First-principles data

GdAlO3 perovskite in Pnma; r²SCAN, at 300 K with vibrations; volume per atom 10 A^3/atom [expt.: volume 10.38 Å³/atom (295 K, diffraction)]
monoclinic Na2In2GeSe6 in No. 9; RPBE; volume per atom 33 A^3/atom [expt.: volume 28.33 Å³/atom (293 K, diffraction)]
LiGaO2 in Pna21; revPBE+D3; volume per atom 11 A^3/atom [expt.: volume 10.75 Å³/atom (diffraction)]
orthorhombic RbCu2VS4 in No. 40; PBE0; volume per atom 24 A^3/atom [expt.: volume 22.71 Å³/atom (293 K, diffraction)]
rhombohedral thallium bismuth telluride in No. 166; revPBE+D3; volume per atom 34 A^3/atom
alpha-magnesium hydride in No. 136; revPBE; volume per atom 11 A^3/atom [expt.: volume 10.27 Å³/atom (diffraction)]
cubic CsPbCl3 in Pm-3m; AM05; volume per atom 37 A^3/atom [expt.: volume 35.22 Å³/atom (diffraction)]
HoIr in Pm-3m; HSE06+D3; volume per atom 18 A^3/atom [expt.: volume 19.36 Å³/atom (diffraction)]
RbTiO(PO4) in Pna21; DFT-HSE06; volume per atom 14 A^3/atom [expt.: volume 13.91 Å³/atom (293 K, diffraction)]
tetragonal strontium carbide in No. 139; BLYP; volume per atom 20 A^3/atom [expt.: volume 19.09 Å³/atom (diffraction)]
monoclinic Pb7O4(BO3)Br3 in No. 15; DFT (LDA); volume per atom 20 A^3/atom [expt.: volume 21.17 Å³/atom (293 K, diffraction)]
B2 cobalt aluminide; vdW-DF-cx; volume per atom 11 A^3/atom
tetragonal EuIrGe3 in No. 107; DFT-HSE06; volume per atom 20 A^3/atom
NiAs-type PtSn in P63/mmc; BLYP; volume per atom 22 A^3/atom [expt.: volume 19.81 Å³/atom (diffraction)]
antiperovskite MgNi3C; MS2; volume per atom 11 A^3/atom
Na2B8O13 in P21/c; PBE+D3; volume per atom 11 A^3/atom [expt.: volume 10.70 Å³/atom (diffraction)]